{"compound": "Li2Mg3As2Se", "space_group": "P4/mmm", "system": "Sb_Mg (9-fold site), Sb doping level: 8.33%", "method": "r2SCAN", "electronic density of states near the Fermi level (within about 0.4 eV) [states/eV per atom]": 0.186}
{"compound": "filled skutterudite LaFe4P12", "system": "Mn_Fe, Mn doping level: 25%", "method": "PBE", "electronic density of states near the Fermi level (within about 0.4 eV) [states/eV per atom]": 0.323, "spin polarisation near the Fermi level [%]": -58.57, "net spin magnetic moment per cell [μB]": 1.867, "highest spin magnetic moment among all atomic sites [μB]": 1.693}
{"compound": "wurtzite indium(III) antimonide", "method": "LDA", "cell volume per atom [Å³ per atom]": 33.7, "measured": "InSb (F-43m): volume 33.98 Å³/atom (diffraction)"}
{"compound": "hP12-WB2", "space_group": "P63/mmc", "system": "neutral W vacancy, 48-atom cell", "method": "r2SCAN", "mean outward displacement of first-shell atoms from the defect site [Å]": -0.050, "maximum displacement of a host atom from its unrelaxed position [Å]": 0.102}
{"compound": "MoTe2 (molybdenum ditelluride)", "space_group": "P21/m", "method": "r2SCAN+D3(BJ)", "mean interlayer d-spacing [Å]": 6.948}
{"compound": "pyrite-type palladium diselenide (100) surface", "system": "t_film = 9.3 Å", "method": "PBEsol", "electronic density of states near the Fermi level (within about 0.2 eV) [states/eV per atom]": 0.408}
{"compound": "Ga2BP3", "space_group": "Cc", "system": "neutral B_i, 36-atom host supercell", "method": "LDA", "maximum displacement of a host atom from its unrelaxed position [Å]": 0.687}
{"compound": "RhNiAs", "space_group": "P4/nmm", "system": "(100) surface, 7.1 Å film", "method": "r2SCAN", "remark": "doubtful: it includes the strain energy of another functional's geometry", "specific surface energy [J m-2]": 1.65}
{"compound": "Li2AgGe (0001) surface", "space_group": "R-3m", "system": "t_film = 14.4 Å", "method": "r2SCAN", "specific surface energy [J m-2]": 0.54}
{"compound": "Zr5SiSb3", "space_group": "P63/mcm", "system": "Sn_Sb, Sn doping level: 8.33%", "method": "LDA", "electronic density of states near the Fermi level (within about 0.4 eV) [states/eV per atom]": 0.448}
{"compound": "InGaAsP", "space_group": "Pmc21", "method": "HSE06", "calculated band gap [eV]": 1.13}
{"compound": "PbCd5Se3S2Te", "space_group": "Cm", "method": "PBEsol", "mean nearest-neighbour (NN) distance of selenium for a coordination number of 3 [Å]": 2.676, "mean nearest-neighbour (NN) distance of sulfur for a coordination number of 3 [Å]": 2.545}
{"compound": "MnS2 (manganese disulfide)", "space_group": "P-1", "system": "2D sheet, 1 monolayer", "method": "PBE", "remark": "doubtful: it includes the strain energy of another functional's geometry", "formation energy per atom [eV per atom]": -0.59}
{"compound": "Se (selenium)", "space_group": "C2", "method": "PBE", "remark": "doubtful: it relaxed to a cell whose proportions differ from the given one's by over 8%", "calculated band gap [eV]": 1.00, "measured": "Se (grey selenium): band gap 1.8 eV (300 K)"}
{"compound": "CoNi (001) surface", "space_group": "Fd-3m", "system": "t_film = 6.9 Å", "method": "rev-vdW-DF2", "remark": "doubtful", "net spin moment [μ_B/atom]": 1.20}
{"compound": "MgZnO2", "space_group": "Pmn21", "system": "under +1% of biaxial strain in the (001) plane ({100} on the underlying tetragonal axes)", "method": "HSE06", "calculated largest gap near E_F [eV]": 3.462, "calculated electronic gap between occupied and empty levels [eV]": 3.462, "measured": "Mg0.5Zn0.5O (alloy): band gap 4.5 eV (film, metastable solid solution)"}
{"compound": "TiSnSSe3", "space_group": "Pm", "system": "2D sheet, 1 monolayer", "method": "PBE+D3(BJ)", "cleavage energy E_cl [J m-2]": 0.39}
{"compound": "ZrTiSi4", "space_group": "Amm2", "method": "SevenNet-l3i5 (machine-learned potential)", "cell volume per atom [Å³ per atom]": 15.5}
{"compound": "Cu3VSeS3", "space_group": "R3m", "method": "LDA", "formation energy per atom [eV per atom]": -0.64}
{"compound": "BiSb3S2Te4", "space_group": "Cm", "method": "PBE", "calculated minimum direct band gap [eV]": 0.373}
{"compound": "AuCd", "system": "(11-20) thin film, around 8 angstroms thick, outermost cadmium swapped out for thallium", "method": "PBEsol", "work function [eV]": 4.12}
{"compound": "luzonite AlGa3As4", "method": "PBEsol", "cell volume per atom [Å³ per atom]": 23.0}
{"compound": "Al2Cu (010) surface", "space_group": "Cmcm", "system": "t_film = 17.5 Å", "method": "PBEsol", "work function [eV]": 4.46}
{"compound": "AlGaN2", "space_group": "Pmc21", "method": "MACE-MPA-0 (machine-learned potential)", "cell volume per atom [Å³ per atom]": 11.2}